Task: estimate the DFT (PBEsol) result for tetragonal Tl2LiInCl6 in P4/mmm.
Answer: shear modulus (Hill average) 11.57 GPa, Young's modulus (Hill average) 30.28 GPa, elastic constant C11 67.80 GPa, elastic constant C12 14.16 GPa and elastic constant C13 11.78 GPa

Task: estimate the MACE-MPA-0+D3(BJ) (machine-learned potential) result for rhombohedral LaSc2RuO6 in R3.
Answer: shear modulus (Hill average) 42.45 GPa, Young's modulus (Hill average) 115.0 GPa, elastic constant C11 201.3 GPa, elastic constant C12 119.6 GPa, elastic constant C13 99.62 GPa and elastic constant C33 158.4 GPa

Q: What does PET-OMAD-S (machine-learned potential) give for tetragonal K4AsI in I4/mmm?
A: The shear modulus (Hill average) is 7.53 GPa, the Young's modulus (Hill average) is 18.79 GPa, the elastic constant C11 is 19.62 GPa, the elastic constant C12 is 9.47 GPa, the elastic constant C13 is 5.35 GPa and the elastic constant C33 is 32.92 GPa.

Q: What does DFT (PBEsol) give for cubic CsSnI3?
A: The shear modulus (Hill average) is 8.32 GPa, the Young's modulus (Hill average) is 21.66 GPa, the elastic constant C11 is 44.99 GPa, the elastic constant C12 is 4.75 GPa and the elastic constant C44 is 4.16 GPa.

Task: estimate the DFT (PBEsol) result for rhombohedral LiBiH6 in R-3.
Answer: shear modulus (Hill average) 12.45 GPa, Young's modulus (Hill average) 30.81 GPa, elastic constant C11 36.00 GPa, elastic constant C12 6.88 GPa, elastic constant C13 14.27 GPa and elastic constant C33 33.98 GPa

Task: estimate the PET-MAD-S 1.6 (machine-learned potential) result for rhombohedral Hg in R-3m.
Answer: shear modulus (Hill average) 3.50 GPa, Young's modulus (Hill average) 10.03 GPa, elastic constant C11 33.20 GPa, elastic constant C12 27.19 GPa, elastic constant C13 22.65 GPa and elastic constant C33 23.60 GPa
In the lab, Hg (solid, R-3m) shows a Young's modulus of 27.4 GPa (83 K).

Q: What does MACE-MPA-0+D3(BJ) (machine-learned potential) give for Cu2GaBS4 in I-4?
A: The shear modulus (Hill average) is 39.97 GPa, the Young's modulus (Hill average) is 105.7 GPa, the elastic constant C11 is 133.0 GPa, the elastic constant C12 is 81.15 GPa, the elastic constant C13 is 82.67 GPa and the elastic constant C33 is 133.4 GPa.

Q: What does PET-OMat-S (machine-learned potential) give for rhombohedral Ta5C2N3 in R-3m?
A: The shear modulus (Hill average) is 99.89 GPa, the Young's modulus (Hill average) is 270.4 GPa, the elastic constant C11 is 448.1 GPa, the elastic constant C12 is 211.1 GPa, the elastic constant C13 is 260.0 GPa and the elastic constant C33 is 414.6 GPa.

Q: What does PET-OMat-S (machine-learned potential) give for tetragonal TaNbWC3 in I4mm?
A: The shear modulus (Hill average) is 169.2 GPa, the Young's modulus (Hill average) is 429.4 GPa, the elastic constant C11 is 544.6 GPa, the elastic constant C12 is 256.1 GPa, the elastic constant C13 is 155.1 GPa and the elastic constant C33 is 565.8 GPa.

Task: estimate the Stillinger-Weber (force field) result for 4H-ZnS in P63mc (started as P63mc).
Answer: shear modulus (Hill average) 22.28 GPa, Young's modulus (Hill average) 61.14 GPa and energy relative to the R3m structure 0.00 meV/atom
In the lab, ZnS (F-43m) shows a shear modulus of 31.5 GPa (295 K, Voigt-Reuss-Hill average of measured elastic constants) and a Young's modulus of 74.5 GPa (Cleartran grade).

Q: What does PET-OMat-S (machine-learned potential) give for trigonal HgBe3S3Se in P3m1?
A: The shear modulus (Hill average) is 37.35 GPa, the Young's modulus (Hill average) is 95.43 GPa, the elastic constant C11 is 111.5 GPa, the elastic constant C12 is 38.82 GPa, the elastic constant C13 is 45.75 GPa and the elastic constant C33 is 175.7 GPa.

Q: What does MACE-MPA-0 (machine-learned potential) give for tetragonal TiCo2Al in P4/mmm?
A: The shear modulus (Hill average) is 80.00 GPa, the Young's modulus (Hill average) is 209.0 GPa, the elastic constant C11 is 304.6 GPa, the elastic constant C12 is 103.2 GPa, the elastic constant C13 is 148.5 GPa and the elastic constant C33 is 215.1 GPa.

Q: What does PET-OMAD-S (machine-learned potential) give for monoclinic InScAl2N4 in Cm?
A: The shear modulus (Hill average) is 65.76 GPa, the Young's modulus (Hill average) is 173.3 GPa, the Poisson's ratio (Hill average) is 0.318, the longitudinal speed of sound in a polycrystal is 7.446 km/s, the transverse speed of sound in a polycrystal is 3.846 km/s and the elastic Debye temperature is 551.0 K.

Task: estimate the SevenNet-l3i5 (machine-learned potential) result for monoclinic Fe3Co3Pd2Ni4 in Cm.
Answer: shear modulus (Hill average) 73.14 GPa, Young's modulus (Hill average) 193.2 GPa, Poisson's ratio (Hill average) 0.321, longitudinal speed of sound in a polycrystal 5.407 km/s, transverse speed of sound in a polycrystal 2.778 km/s and elastic Debye temperature 409.6 K

Q: What does optB88-vdW give for trigonal BaBrI in P3m1?
A: The shear modulus (Hill average) is 5.29 GPa, the Young's modulus (Hill average) is 14.00 GPa, the elastic constant C11 is 29.62 GPa, the elastic constant C12 is 11.16 GPa and the elastic constant C13 is 10.43 GPa.

Task: estimate the DFT (PBEsol) result for PbO in Fm-3m.
Answer: shear modulus (Hill average) 38.56 GPa, Young's modulus (Hill average) 102.4 GPa, Poisson's ratio (Hill average) 0.328, longitudinal speed of sound in a polycrystal 3.755 km/s, transverse speed of sound in a polycrystal 1.900 km/s and elastic Debye temperature 244.9 K